DFT results

crystal & space group & case & method & remark & result & measured \\
\hline
α-thorium dicarbide & C2/c & - & r²SCAN+rVV10 & - & volume 15.5 Å³/atom & volume = 14.69 Å³/atom (diffraction) \\
Ni$_{4}$ZnSb$_{2}$ & R3m & - & DFT (r2SCAN) & - & net spin moment 0.00 μB per atom & - \\
ZrAlSi & I4$_{1}$/amd & (001) slab & DFT (r2SCAN) & - & workfunction 3.98 eV & - \\
YZr$_{4}$AlC$_{4}$ & R3m & - & DFT (r2SCAN) & - & formation energy per atom -0.80 eV/atom & - \\
cadmium-doped GaSe with a dopant concentration of 10^17 cm⁻³, grown at 900 °C and anion share 1 & - & - & HSE06 defect energies in mass action & - & log10 of the p-type carrier density in 1/cm³ 15.78; supersaturation in energy terms -0.146 eV & - \\
yttrium oxide bromide & P4/nmm & (001) slab & band alignment in G0W0 (on r²SCAN's bands) & - & E$_{vac}$ − E$_{VBM}$ at the G0W0 level 8.84 eV; one-shot GW electron affinity at the most stable facet 2.14 eV & - \\
AlIn$_{3}$PAs$_{3}$/AlIn$_{3}$As$_{4}$ (ε = +0.25%, cation-first stacking, Ge–Ge pairs) & - & - & HSE06 with PBE spin-orbit shift and PBE potential alignment & positive if it keeps its carrier in the second material & VBM offset 0.400 eV; conduction band edge discontinuity at the interface -0.233 eV & - \\
CeTc2 & Fd-3m & - & DFT-PBE & - & net spin moment 0.00 μB per atom & - \\
CoNiAl$_{2}$ & Fm$\bar{3}$m & - & DFT (r2SCAN) & - & density 6.09 g/cm^3; E$_{hull}$ (compound itself excluded from the hull) -6 meV/atom; E$_{coh}$ 4.75 eV/atom; DOS at the Fermi level 0.21 per eV per atom & - \\
Ca$_{3}$(CN$_{2}$)S$_{2}$ & P6$_{3}$/mmc & - & DFT (r2SCAN) & - & formation energy per atom -1.72 eV/atom & - \\
Si: the Si(001) surface with 1 As, 2 P and 2 H added, structure 01b88a & - & - & DFT (r2SCAN) & - & energy difference ΔE with respect to the starting configuration -0.28 eV & - \\
potassium chlorosulfonate & P2$_{1}$/m & - & r²SCAN+rVV10 & - & net spin moment 0.00 μB per atom & - \\
TlCa$_{2}$BiO$_{6}$ & R3 & - & hybrid DFT (HSE06) & - & calculated minimum direct band gap 2.84 eV & - \\
Nb$_{2}$SnSb$_{3}$ & Cm & - & DFT (r2SCAN) & - & density 8.07 g/cm^3; E$_{hull}$ (compound itself excluded from the hull) 37 meV/atom; E$_{coh}$ 4.20 eV/atom; DOS at the Fermi level 0.41 per eV per atom & - \\
BaOsSi & P4/nmm & (001) slab & DFT-PBE & - & surface formation energy 0.13 J/m² & - \\
disodium hexachlorostannate & P$\bar{3}$1m & - & r²SCAN+rVV10 & - & net spin moment 0.00 μB per atom & - \\